Simulation summary

When CaBiO2I in I4mm, tetragonal is calculated with DSH, the calculated Eg^dir is 3.689 eV and the optical transition energy (median) is 7.503 eV.
When ordered Ga0.5Al0.5BSb2 in Cm, monoclinic is calculated with PBEsol (remark: doubtful: the gap is so narrow that the bands may be crossed or inverted), the calculated Eg^dir is 0.130 eV.
We ran r2SCAN on NaLiS (sodium lithium sulfide) in P4/nmm, tetragonal and found that its calculated Eg^dir is 3.959 eV.
When CuAl3P2Se2 in P-4m2 (on the lattice of CuGa3P2Se2) is calculated with B3LYP, the calculated Eg^dir is 2.541 eV.
We ran HLE17 on SrCuSeF in P4/nmm (+1% uniaxial strain along [110]) and found that its calculated Eg^dir is 2.227 eV. In experiments on SrCuSeF (P4/nmm), the band gap is 2.8 eV (film, UV-vis-NIR optical transmission).
When CsKCl2 in R-3m is calculated with r2SCAN, the calculated Eg^dir is 3.874 eV.
When AlN in Fm-3m (-3% biaxial strain in the (110) plane) is calculated with SG4, the calculated Eg^dir is 5.976 eV. When AlN (F-43m) is measured, the smallest direct gap is 5.93 eV (film, spectroscopic ellipsometry).
We ran DD-PBE0 on MgAcGeBr in R-3m, rhombohedral and found that its calculated Eg^dir is 1.629 eV.
When Cd4ZnS4Se in R3m (+2.4% biaxial strain in the (0001) plane) is calculated with HISS+SOC, the calculated Eg^dir is 2.362 eV.
When Cs2MgI4 in I4/mmm is calculated with BLYP, the calculated Eg^dir is 2.655 eV.
When Cd4Zn2SeS3Te2 in C2 (-4.5% biaxial strain in the (001) plane, other dimensions held) is calculated with HSE06, the calculated Eg^dir is 1.755 eV, the strain energy Es is 43.52 meV atom⁻¹ and the mean in-plane stress σ∥ (positive = tensile) is -6.330 GPa.
When MgB2GeO6 in R-3, rhombohedral (+3% biaxial strain in the (11-20) plane) is calculated with HISS+SOC, the calculated Eg^dir is 7.415 eV.
We ran HSE06+D3(BJ) on Al2S3 in C2/m (-3% biaxial strain in the (001) plane, other dimensions held) and found that its calculated Eg^dir is 3.290 eV, its strain energy Es is 17.92 meV atom⁻¹ and its mean in-plane stress σ∥ (positive = tensile) is -4.714 GPa. Experiment gives unstrained Al2S3 (P61) a band gap of 4.1 eV.
We ran r2SCANh on SiC in P42/mnm, tetragonal (-0.8% biaxial strain in the (001) plane) and found that its calculated Eg^dir is 3.722 eV. In experiments on unstrained SiC (3C, F-43m), the smallest direct gap is 6.0 eV (298 K).
We ran DD-r2SCANH on Sc2ZnSnO6 (scandium zinc tin oxide) in R3, rhombohedral (-2% uniaxial strain along [0001]) and found that its calculated Eg^dir is 5.908 eV.
We ran PBE0 on Mg2SrBr6 in P-62m and found that its calculated Eg^dir is 3.979 eV.
We ran HSE06 on BeHgGeS4 in I-4, tetragonal and found that its calculated Eg^dir is 2.643 eV.
We ran PBEsol on BaAg2SnS4 (barium silver tin sulfide) in I222, orthorhombic and found that its calculated Eg^dir is 0.660 eV.
We ran HSE06 on YAlN2 (yttrium aluminum nitride) in P3m1, trigonal (-1.5% uniaxial strain along [1-100]) and found that its calculated Eg^dir is 3.684 eV.
When SnGe2Si2 in R3m is calculated with HSE06, the calculated Eg^dir is 0.496 eV.
When InNbO4 in Cmmm is calculated with QSGW, the calculated Eg^dir is 4.644 eV.
We ran HSE06 on BaSrAuAs (barium strontium gold arsenide) in F-43m, cubic (on the lattice of BaSrAuSb) and found that its calculated Eg^dir is 1.342 eV.
We ran evGW0@r2SCAN on CaMg2Ga2N4 (calcium magnesium gallium nitride) in Cm, monoclinic (on the lattice of CaMg2Al2N4) and found that its calculated Eg^dir is 3.299 eV.
We ran HSE06 on AgC2N3 in Pnma, orthorhombic (+2% biaxial strain in the (001) plane, other dimensions held) and found that its calculated Eg^dir is 5.150 eV.